{"compound": "rhombohedral MnV3Ta2", "space_group": "R-3m, rhombohedral", "system": "fixed Zr2V3Mn cell", "method": "DFT (PBEsol)", "minimum optical phonon frequency ω_min at the Γ point (imaginary modes negative) [cm⁻¹]": 131.8}
{"compound": "trigonal Al2V3Ti3C4", "space_group": "P-3m1, trigonal", "system": "fixed Ti3Ta3Al2C4 cell", "method": "r2SCAN meta-GGA", "phonon-induced electrical resistivity parallel to the basal plane at room temperature [μΩ·cm]": 26.36, "300 K lattice-scattering resistivity along c [μΩ·cm]": 272.6, "electron-phonon coupling constant λ": 0.242, "average distance an electron travels between collisions at room temperature [nm]": 7.526}
{"compound": "B4AsP3", "space_group": "P63mc", "method": "PET-MAD-S 1.6 (machine-learned potential)", "volume [Å³ per atom]": 12}
{"compound": "rock salt BaO", "space_group": "Fm-3m, cubic", "method": "DFT (PBEsol)", "remark": "doubtful: two programs disagree under PBEsol; without LO-TO splitting", "highest optical phonon frequency at Γ [cm⁻¹]": 96, "observed": "highest zone-centre phonon 146 cm⁻¹ (infrared TO mode)"}
{"compound": "tetragonal Sr2OPo", "space_group": "P4/nmm, tetragonal", "method": "DFT (PBEsol)", "remark": "doubtful: two programs disagree under PBEsol", "birefringence Δn (ne − no)": -0.150}
{"compound": "tetragonal GaHf2Sb3", "space_group": "P-4m2, tetragonal", "system": "external pressure of 4.5 GPa", "method": "DFT (PBEsol)", "electronic DOS in a window of about ±0.2 eV centered on the Fermi energy [states/eV per atom]": 0.347}
{"compound": "tetragonal Ag2RhZr", "space_group": "I4/mmm, tetragonal", "method": "HSE06 hybrid DFT", "volume [Å³ per atom]": 17}
{"compound": "BaZnOSe", "space_group": "P3m1", "method": "HISS+SOC", "K0 [GPa]": 59}
{"compound": "tetragonal Al4Ni5Ti", "space_group": "P4/mmm, tetragonal", "method": "r²SCAN+rVV10", "heat of formation [eV atom⁻¹]": -0.6}
{"compound": "tetragonal NbTaGe", "space_group": "I4mm, tetragonal", "method": "PET-OMat-S (machine-learned potential)", "minimum optical phonon frequency ω_min at the Γ point (imaginary modes negative) [cm⁻¹]": 151.6}
{"compound": "orthorhombic InSbSe3", "space_group": "Cmc2_1, orthorhombic", "system": "-3% [100] uniaxial strain", "method": "r²SCAN+D3(BJ)", "a [Å]": 3.833, "cell length b [Å]": 20.04, "cell parameter along the c axis [Å]": 6.906, "ρ [g/cm^3]": 5.929, "⟨dNN⟩ [Å]": 2.707, "shortest bond length from Se to its first coordination sphere [Å]": 2.688, "observed": "unstrained InSbSe3 (α, orthorhombic): density 6.07 g/cm³"}
{"compound": "tetragonal CdAu2SiTe4", "space_group": "I-4, tetragonal", "system": "fixed Au2ZnSiTe4 cell", "method": "TPSSh", "computed Eg (direct) [eV]": 0.610}
{"compound": "monoclinic TaLa2NaO6", "space_group": "P2_1/c, monoclinic", "system": "+1% [100] uniaxial strain", "method": "HISS", "computed Eg (direct) [eV]": 6.657}
{"compound": "trigonal Sn2BaTe3", "space_group": "P-3m1, trigonal", "method": "MACE-MPA-0 (machine-learned potential)", "remark": "without LO-TO splitting", "highest optical phonon frequency at Γ [cm⁻¹]": 130}
{"compound": "rhombohedral Sn3NO4F3", "space_group": "R3, rhombohedral", "system": "external pressure of 10 GPa", "method": "mBJ", "computed Eg (direct) [eV]": 1.703}
{"compound": "orthorhombic Cu2SiS3", "space_group": "Imm2, orthorhombic", "method": "MS1", "conduction-band effective mass [mₑ]": 0.41}